DFT results

DFT-HSE06 predicts that NaFrF2 (No. 129) has a calculated VBM–CBM gap of 6.88 eV. DFT-r2SCAN gives InTiS2 (R-3m) a calculated VBM–CBM gap of 0.00 eV. DFT-HSE06 gives VCr2O6 (No. 136) a calculated VBM–CBM gap of 0.00 eV. GW (G0W0 from HSE06) predicts that ZnHg2Te3 (No. 9) has a calculated VBM–CBM gap of 0.81 eV. DFT-HSE06 gives ReTlKF6 (No. 163) a calculated VBM–CBM gap of 3.63 eV. r2SCAN+U+rVV10 predicts that MnHg2NaCl8 (No. 2) has a calculated VBM–CBM gap of 0.84 eV. DFT-HSE06 predicts that Pa2AgK2Se6 (No. 15) has a calculated VBM–CBM gap of 1.11 eV. DFT-HSE06 gives VOBr2 (No. 71) a calculated VBM–CBM gap of 1.08 eV. DFT-HSE06 gives Cs2LaLuS4 (P-3m1) a calculated VBM–CBM gap of 3.10 eV. DFT-HSE06 predicts that RbLiPaS3 (Cmcm) has a calculated VBM–CBM gap of 2.34 eV. DFT-HSE06 predicts that NpCr3Na4S8 (No. 166) has a calculated VBM–CBM gap of 1.14 eV. DFT-HSE06 predicts that SnMg3Se4 (No. 121) has a calculated VBM–CBM gap of 1.60 eV. DFT-HSE06 predicts that NbAg3I2F6 (No. 12) has a calculated VBM–CBM gap of 3.34 eV. DFT-HSE06 predicts that BiLaSe3 (No. 63) has a calculated VBM–CBM gap of 1.34 eV. r2SCAN+rVV10 predicts that CuZr2Te4 (Fd-3m) has a calculated VBM–CBM gap of 0.00 eV. DFT-HSE06 gives IrMnCa2O6 (No. 14) a calculated VBM–CBM gap of 1.06 eV. DFT-HSE06 predicts that AlGa2Te3 (No. 12) has a calculated VBM–CBM gap of 1.91 eV. DFT-HSE06 predicts that Al2Po3 (No. 44) has a calculated VBM–CBM gap of 0.60 eV. DFT-r2SCAN predicts that RhLi4O4 (No. 2) has a calculated VBM–CBM gap of 0.14 eV. r2SCAN+rVV10 predicts that PdBa2PH (No. 11) has a calculated VBM–CBM gap of 0.35 eV. DFT-r2SCAN predicts that Nb2RhPt9 (P4/mmm) has a calculated VBM–CBM gap of 0.00 eV. DFT-HSE06 predicts that PdCu2Br8 (No. 12) has a calculated VBM–CBM gap of 0.56 eV. DFT-HSE06 predicts that Mn3Rb2Br8 (No. 166) has a calculated VBM–CBM gap of 4.21 eV. DFT-HSE06 gives FeCu2F6 (No. 14) a calculated VBM–CBM gap of 1.48 eV. DFT-HSE06 gives UBe2Ba2O6 (No. 166) a calculated VBM–CBM gap of 2.67 eV. DFT-HSE06 gives Pt2Pd2Ni (No. 166) a calculated VBM–CBM gap of 0.00 eV. DFT-HSE06 gives GaInTl2Te4 (No. 121) a calculated VBM–CBM gap of 0.93 eV. Experimentally, GaInTl2Te4 (alloy, I4/mcm) has a band gap of 0.85 eV (thermal gap from resistivity and Hall carrier density). r2SCAN+rVV10 predicts that SnSr2Se4 (No. 40) has a calculated VBM–CBM gap of 2.43 eV. DFT-HSE06 gives Y2SrF8 (No. 5) a calculated VBM–CBM gap of 8.94 eV. DFT-HSE06 gives Cu2GeS3 (No. 43) a calculated VBM–CBM gap of 1.05 eV. When Cu2GeS3 (Cc) is measured, the band gap is 1.59 eV (exciton photoluminescence). DFT-r2SCAN predicts that Rh2ZrSb (P63/mmc) has a calculated VBM–CBM gap of 0.00 eV. DFT-HSE06 gives PdBaKH3 (No. 194) a calculated VBM–CBM gap of 2.25 eV.